Calculated properties

FeCoNi in P3m1, +1.2% shear strain between [0001] and [1-100]
functional: DFT (PBE)
calculated band gap: 0.00 eV

orthorhombic MgZnF4 in No. 65
functional: DFT (PBE)
calculated smallest direct gap: 4.834 eV

TaSi3C2Ge2 in P3m1, at 6 GPa
functional: rev-vdW-DF2
density of states within about 0.2 eV of the Fermi level: 0.438 states/eV per atom

rhombohedral PbGeSTe in No. 160
functional: DFT (r2SCAN)
lowest optical phonon at the zone centre (negative if imaginary): 48.32 cm⁻¹

rhombohedral CdZnSeTe in No. 160, (10-10) in-plane biaxial strain of +2.4%
functional: DFT (LDA)
remark: without LO-TO splitting
highest zone-center phonon: 181 cm-1

CdHg2S3 in Cm, -3% biaxial strain in the (100) plane
functional: PET-MAD-S 1.6+D3(BJ) (machine-learned potential)
energy relative to the unstrained cell: 11.27 meV/atom
mean in-plane stress, positive in tension: -2.362 GPa

Hf3TiO8 in Amm2
functional: SCAN
remark: doubtful
electron effective mass: 2.61 m_e

monoclinic GeSiO4 in No. 14, lattice parameters set to SnSiO4 values
functional: DFT (r2SCAN)
electron effective mass: 0.19 m_e

rhombohedral Hg5S2Se2Te in No. 160
functional: Stillinger-Weber (force field)
lowest optical phonon at the zone centre (negative if imaginary): 25.52 cm⁻¹

wurtzite BAs in P63mc, -1% biaxial strain in the (0001) plane
functional: DFT (PBE)
remark: without LO-TO splitting
highest zone-center phonon: 695 cm-1
lab value: unstrained BAs (zinc blende, F-43m): highest zone-centre phonon 698 cm⁻¹ (single crystal, 294 K, Raman spectroscopy)

B-phase VO2, (001) in-plane biaxial strain of -0.8%
functional: DFT (PBE)
volume: 11.3 Å³/atom
lab value: unstrained VO2 (C2/m): volume 11.42 Å³/atom (diffraction)

rhombohedral Sn3PO4F3 in No. 146, +1.6% axial strain in the [1-100] direction
functional: LAK
remark: doubtful
hole mass (harmonic mean over directions): 5.094 m_e

monoclinic Pt2Ni2GeSi3 in No. 6
functional: DFT (PBEsol)
density of states within about 0.2 eV of the Fermi level: 0.241 states/eV per atom

wurtzite GaP, (0001) in-plane biaxial strain of +1.5%
functional: r²SCAN+D3(BJ)-ATM
electron effective mass: 0.18 m_e
lab value: GaP (F-43m): electron mass 0.25 m_e (n-type, cyclotron mass, B along [100], pulsed-field cyclotron resonance)

orthorhombic AlB3N4 in No. 25
functional: DFT (LDA)
calculated smallest direct gap: 2.791 eV

fluorite-type PtIn2, (001) in-plane biaxial strain of +2%
functional: DFT (PBEsol)
calculated band gap: 0.00 eV

monoclinic Cd4ZnTe5 in No. 8
functional: DFT (PBEsol)
shortest distance from Zn to its first shell of neighbours: 2.630 Å
longest distance from Zn to its first shell of neighbours: 2.667 Å

trigonal Mg3CdZn2Se6 in No. 156
functional: DFT (r2SCAN)
hole mass (harmonic mean over directions): 0.516 m_e

trigonal NbSi3C2Ge2 in No. 156, pressurized to 4 GPa
functional: DFT (PBEsol)
lattice constant a: 3.013 Å
lattice constant c: 28.38 Å
density: 5.155 g/cm³
mean distance to the nearest neighbour: 2.116 Å
shortest distance from Si to its first shell of neighbours: 1.824 Å
change in volume: -2.751 %

MnFe2Pd4Ni5 in Pmm2, -1% biaxial strain in the (001) plane
functional: DFT (LDA)
calculated band gap: 0.00 eV

otavite (CdCO3)
functional: PBE+U
bulk modulus: 100 GPa
lab value: bulk modulus 97 GPa (calcite structure, powder, 300 K, high-pressure energy-dispersive XRD)

zinc blende ScN, pressurized to 4.5 GPa
functional: DFT (PBEsol)
calculated band gap: 2.34 eV
lab value: ScN (Fm-3m) at ambient pressure: band gap 0.9 eV

LaNiGa2 in Cmmm, +1.5% biaxial strain in the (001) plane
functional: DFT (LDA)
density of states within about 0.2 eV of the Fermi level: 0.701 states/eV per atom
energy relative to the unstrained cell: 4.331 meV/atom
mean in-plane stress, positive in tension: 2.740 GPa

orthorhombic SnSiO4 in No. 44
functional: SevenNet-0+D3(BJ) (machine-learned potential)
volume: 21.2 Å³/atom

Ti2MoS4Se2, sheet, on the lattice of W2MoS4Se2
functional: DFT (PBE)
density of states within about 0.2 eV of the Fermi level: 0.558 states/eV per atom

tetragonal VFeN2 in No. 115, -2% axial strain in the [100] direction
functional: MACE-MPA-0 (machine-learned potential)
volume: 9.8 Å³/atom

cubic EuTe in No. 225, -2% axial strain in the [111] direction
functional: PET-OMat-S (machine-learned potential)
energy relative to the unstrained cell: 1.724 meV/atom
uniaxial stress, positive in tension: -0.759 GPa

orthorhombic Ta2AuPd in No. 47
functional: DFT (PBEsol)
remark: doubtful: it includes the strain energy of another functional's geometry
formation energy: -0.19 eV/atom

rhombohedral BaSr2TiWO8 in No. 160
functional: PET-OMAD-S (machine-learned potential)
volume: 15.5 Å³/atom

Sn2GeGa in Cm, on the lattice of Sn2GeSi
functional: MS2
density of states within about 0.2 eV of the Fermi level: 0.421 states/eV per atom
mean Fermi velocity: 9.906 10⁵ m/s

cubic LiHg in No. 221, lattice parameters set to LiMg values
functional: PET-MAD-S 1.6 (machine-learned potential)
shear modulus (Hill average): 5.71 GPa
Young's modulus (Hill average): 15.54 GPa
elastic constant C11: 19.85 GPa
elastic constant C12: 17.98 GPa
elastic constant C44: 14.85 GPa
Poisson's ratio (Hill average): 0.361

SiS2-type BeI2
functional: PET-OMAD-S+D3(BJ) (machine-learned potential)
remark: without LO-TO splitting
highest zone-center phonon: 499 cm-1